ordered Mg0.25Zn0.75Pt [I4/mmm, No. 139], -1.2% biaxial strain in the (100) plane
functional: PET-OMAD-S (machine-learned potential)
atomic volume: 14.1 Å3/atom

H4Hg2N2BrCl [Pmm2, No. 25]
functional: DFT-HSE06
theoretical smallest direct gap: 3.668 eV
harmonic mean of the directional hole effective masses: 0.843 m_e

WSeTe, sheet
functional: DFT-r2SCAN
average in-plane Young's modulus Y2D: 107.1 N/m

C28H26Sn2 [P-1, No. 2]
functional: r2SCAN+D3(BJ)
formation energy from the elements: 0.04 eV atom⁻¹

PtZnPb2O6 [R3], R3 order with 47% unlike pairs
functional: DFT-r2SCAN
remark: doubtful: it includes the strain energy of another functional's geometry
total energy with respect to the R3 configuration with 68% unlike-atom pairs: 16.54 meV/atom

Mg2Au10AlGa [P-4m2, No. 115]
functional: SevenNet-0 (machine-learned potential)
atomic volume: 18.9 Å3/atom

MnCo3Al2 [P-3m1]
functional: PET-OMat-S (machine-learned potential)
G_VRH: 102.3 GPa
Young's modulus (Voigt–Reuss–Hill average): 258.3 GPa
elastic constant C11: 343.0 GPa
elastic constant C12: 112.5 GPa
elastic constant C13: 88.04 GPa
elastic constant C33: 366.0 GPa

Ir2In5 [C2/c, No. 15]
functional: DFT-r2SCAN
density of states within about 0.4 eV of the Fermi energy: 0.263 states/eV per atom
G_VRH: 35.05 GPa
Young's modulus (Voigt–Reuss–Hill average): 94.51 GPa
VRH Poisson's ratio: 0.348
speed of sound (longitudinal, polycrystalline): 3.696 km/s
speed of sound (shear waves, polycrystal): 1.785 km/s

triiron tetraselenide [Fd-3m, No. 227]
functional: SevenNet-0 (machine-learned potential)
remark: not the ground state
speed of sound (longitudinal, polycrystalline): 3.548 km/s
speed of sound (shear waves, polycrystal): 2.025 km/s
elastic Debye temperature θD: 254.1 K

K2CaPbI6 [Fm-3m, No. 225], on the lattice of K2CaPbBr6
functional: DSH
theoretical bandgap energy: 4.47 eV

LiMnBiO [Pmma, No. 51]
functional: r2SCAN+rVV10
maximum local spin moment: 3.448 Bohr magnetons

Rb3NbTe4 [I-43m, No. 217]
functional: DFT-HSE06
theoretical smallest direct gap: 1.843 eV
elastic constant C11: 24.12 GPa
elastic constant C12: 3.73 GPa
elastic constant C44: -2.99 GPa

CaCo2Sn2 [I4/mmm]
functional: PET-OMat-S (machine-learned potential)
elastic constant C44: 25.66 GPa
VRH Poisson's ratio: 0.329
speed of sound (longitudinal, polycrystalline): 4.136 km/s
speed of sound (shear waves, polycrystal): 2.087 km/s
elastic Debye temperature θD: 255.2 K

PrNiSi [P4/nmm, No. 129]
functional: PBEsol+DMFT
remark: 4f levels left out
theoretical bandgap energy: 0.00 eV

cubic BaFeO3 [Pm-3m], -1.2% uniaxial strain along [001]
functional: DFT-r2SCAN
atomic volume: 12.2 Å3/atom
experiment: unstrained BaFeO3 (R3m): volume = 13.08 Å³/atom (293 K, diffraction)

MgCoSn2 [Cmcm, No. 63]
functional: PET-OMat-S (machine-learned potential)
atomic volume: 19.6 Å3/atom